DFT results

MACE-MPA-0 (machine-learned potential) predicts that a neutral S vacancy in Pb4SSe3 (space group P4/mmm) (32-atom cell, from the pure elements) has a formation energy of 2.00 eV.

r2SCAN predicts that the (100) surface of TiW (space group Cmmm) (9.4 Å film) has a workfunction of 3.79 eV.

LDA gives ZrGa3 (space group I4/mmm) a density of electronic states g(E) within roughly 0.2 eV on either side of the Fermi level of 0.283 states/eV per atom and a mean Fermi velocity ⟨v$_F$⟩ of 7.243 10⁵ m/s.

r2SCAN gives Pt (space group Fm-3m) (remark: doubtful) a density of electronic states g(E) within roughly 0.4 eV on either side of the Fermi level of 1.445 states/eV per atom.

PBEsol predicts that trigonal Co$_2$Pd$_2$Ag$_5$Sn$_3$ (space group P3m1) has a net spin moment of 0.24 Bohr magnetons per atom.

PBE predicts that orthorhombic ZnBi (001) (space group Pbca) (4.2 Å film) has an electron affinity χ of 3.36 eV.

rev-vdW-DF2 predicts that a 2D slab of rhombohedral SnHfO$_3$ (space group R$\bar{3}$) (2 layers) has an energy of cleavage of 0.19 J/m².

MACE-MPA-0 (machine-learned potential) predicts that monoclinic ordered Sn$_{0.25}$Si$_{0.75}$O$_2$ (space group P2) has an aggregate shear-wave velocity V$_S$ of 5.397 km s⁻¹ and a θ$_D$ from elastic constants of 861.3 K.

PBE predicts that monoclinic CaSb$_2$ (010) (space group P2$_1$/m) (4.3 Å film) has a workfunction of 4.10 eV.

SevenNet-l3i5 (machine-learned potential) predicts that orthorhombic Hf$_4$CN (space group Cmmm) has an atomic volume of 15.9 Å^3/atom.

r2SCAN gives N substituting for O in ZrO2 (space group P42/nmc) (1 in 16) a cell spin magnetic moment of 1 Bohr magnetons and a maximum spin magnetic moment on a single atom of 0.545 Bohr magnetons.

PET-OMat-S+D3(BJ) (machine-learned potential) gives rhombohedral InGaAsBi (11$\bar{2}$0) (space group R3m) (6.7 Å film) a surface energy of 0.57 J/m².

r2SCAN predicts that ilmenite-type MgGeO$_3$ (10$\bar{1}$1) (8.2 Å film) has an electron affinity χ of 3.26 eV.

HSE06@PBE gives a 2D slab of α-GeSe (2 layers) a calculated E$_g$ (direct) of 1.500 eV. In experiments on GeSe (Pnma), the smallest direct gap is 1.52 eV (nanostructure, 4 layers, diffuse reflectance).

PBE+D3(BJ) gives monoclinic ordered In$_{0.5}$Ga$_{0.5}$Se (space group Cm) a mean interlayer d-spacing of 8.126 Å.

PBE0@PBE predicts that a sheet of BN (space group P-6m2) (4 layers) has a calculated band-gap energy of 6.42 eV. As measured, BN (P-6m2) has an optical gap of 6.15 eV (nanostructure, 1 layer, 4 K, deep-UV reflectance contrast).

PBEsol predicts that the (100) surface of Sc2O3 (space group C2/m) (16.9 Å film) has an IP of 6.57 eV.

PBEsol gives monoclinic PdCu$_5$ (100) (space group C2/m) (6.3 Å film) a density of electronic states g(E) within roughly 0.2 eV on either side of the Fermi level of 0.416 states/eV per atom.

r2SCAN+D4 predicts that orthorhombic ordered Hg$_{0.2}$Zn$_{0.8}$Se$_{0.8}$Te$_{0.2}$ (100) (space group Imm2) (4.2 Å film) has an IP of 5.72 eV.

r2SCAN predicts that a neutral In vacancy (next to 1 P and 3 Sb) in In2PSb (space group P3m1) (36-atom cell, from the pure elements) has a formation energy of 2.29 eV.

PET-MAD-S 1.6 (machine-learned potential) gives φ-AgIn$_2$ (101) (space group I4/mcm) (11.2 Å film) a surface energy of 0.56 J/m².

rSCAN predicts that orthorhombic Ti$_2$CN (space group Pmmm) has a density of electronic states g(E) within roughly 0.4 eV on either side of the Fermi level of 0.303 states/eV per atom.

PBEsol gives a neutral Sn antisite on the P site in rhombohedral InSnPBr (space group R3m) (28-atom cell) a mean radial displacement of the defect's first coordination shell (positive outward) of 0.164 Å and a largest host-atom relaxation distance of 0.305 Å.

PBEsol predicts that a neutral Cu vacancy in fluorite-type Al2Cu (space group Fm-3m) (24-atom cell) has a mean radial displacement of the defect's first coordination shell (positive outward) of -0.029 Å and a largest host-atom relaxation distance of 0.029 Å.

PBE predicts that a neutral H interstitial in hexagonal MnB$_2$ (space group P6/mmm) (24-atom cell, B-rich) (remark: doubtful: it includes the strain energy of another functional's geometry) has a formation energy of 2.29 eV.

r2SCAN predicts that a neutral Ru antisite on the Li site in cubic LiRuZn$_2$ (space group Fm$\bar{3}$m) (32-atom cell) has a density of electronic states g(E) within roughly 0.4 eV on either side of the Fermi level of 0.560 states/eV per atom.

PBEsol gives the (110) surface of LaO (space group Fm-3m) (5.4 Å film) an average nearest-neighbor distance ⟨d$_{NN}$⟩ of 2.464 Å, a slab thickness d between the centres of the outermost atoms of 3.476 Å and a shortest interatomic contact of 2.426 Å.

r2SCAN+D3(BJ) gives Bi2Te3-type In$_2$Te$_3$ a density of electronic states g(E) within roughly 0.2 eV on either side of the Fermi level of 0.222 states/eV per atom.

PBEsol gives orthorhombic ordered Ge$_{0.5}$Sn$_{0.25}$Si$_{0.25}$O$_2$ (space group Pmmm) a mean high-frequency relative permittivity of 4.281.

PBE predicts that Hf on the Ti site in rhombohedral ordered Zr$_{0.5}$Ti$_{0.5}$N (space group R$\bar{3}$m) (1 in 7) has a substitutional energy of -0.10 eV.

PBEsol predicts that Sn substituting for In in Hf3InN4 (space group Pm-3m) (1 in 4) has a density of electronic states g(E) within roughly 0.4 eV on either side of the Fermi level of 0.283 states/eV per atom.

PBE predicts that tetragonal Tl$_2$InSbS$_4$ (space group I$\bar{4}$2m) has a density ρ of 5.313 g/cm3, an average nearest-neighbor distance ⟨d$_{NN}$⟩ of 2.689 Å, an a-axis lattice constant of 7.872 Å, a c of 7.803 Å, an average bond length from Tl to its 4 closest atoms of 3.222 Å and an average bond length from In to its 4 closest atoms of 3.176 Å.